First-principles data

Fe5Co4Ge (space group R-3m) / r2SCAN meta-GGA / bulk modulus K: 207 GPa
wurtsalt ZnZrN2 (space group P3m1) / r2SCAN meta-GGA / bulk modulus K: 193 GPa
CaAuSb (space group P63mc) / r2SCAN+rVV10 / bulk modulus K: 54 GPa
CuBeO2 (space group P-4m2) / r2SCAN+U / bulk modulus K: 194 GPa
V2O2(AsO4) (space group P2_12_12_1) / r2SCAN+U / bulk modulus K: 125 GPa
CaYPt2 (space group Cmcm) / r2SCAN meta-GGA / bulk modulus K: 81 GPa
Ca2FeSbO6 (space group P2_1/c) / r2SCAN+U / bulk modulus K: 170 GPa
L21 Co2VSi / r2SCAN meta-GGA / bulk modulus K: 242 GPa
3C-AlN / r2SCAN+rVV10 / bulk modulus K: 212 GPa; vs lab value: AlN (wurtzite, P63mc): bulk modulus 220 GPa
MoN2 (space group P-6m2) / r2SCAN meta-GGA / bulk modulus K: 349 GPa; vs lab value: MoN2 (3-layer polytype, R3m): bulk modulus 77 GPa (powder, 300 K, synchrotron XRD in diamond-anvil cell)
Y2Cu2O5 (space group Pmmn) / r2SCAN+U / bulk modulus K: 119 GPa
SiB5C (space group Cm) / r2SCAN meta-GGA / bulk modulus K: 213 GPa
Sr2MnN3 (space group Cmcm) / r2SCAN meta-GGA / bulk modulus K: 97 GPa
Ca2AlF7 (space group Pnma) / r2SCAN meta-GGA / bulk modulus K: 78 GPa
NaFe4In5Mo6O32 (space group P1) / r2SCAN+U / bulk modulus K: 82 GPa
lithium niobate-type MgGeO3 / r2SCAN meta-GGA / bulk modulus K: 206 GPa; vs lab value: bulk modulus 213 GPa (powder, X-ray diffraction in a diamond-anvil cell to 10 GPa)
Fe4CoNiPd2Al8 (space group I4/mmm) / r2SCAN+rVV10 / bulk modulus K: 154 GPa
KAuO2 (space group P2_1/c) / r2SCAN meta-GGA / bulk modulus K: 64 GPa
MgNi2Al (space group Fm-3m) / GGA-PBEsol / bulk modulus K: 134 GPa
MgSc2ZrO6 (space group R3) / r2SCAN meta-GGA / bulk modulus K: 175 GPa
nine-layer rhombohedral BaRuO3 / r2SCAN meta-GGA / bulk modulus K: 120 GPa
Na2CN2 (space group C2/m) / r2SCAN meta-GGA / bulk modulus K: 48 GPa
Co3NiPt5 (space group I4mm) / r2SCAN meta-GGA / bulk modulus K: 230 GPa
Ba3SrMg4F16 (space group Cm) / r2SCAN meta-GGA / bulk modulus K: 65 GPa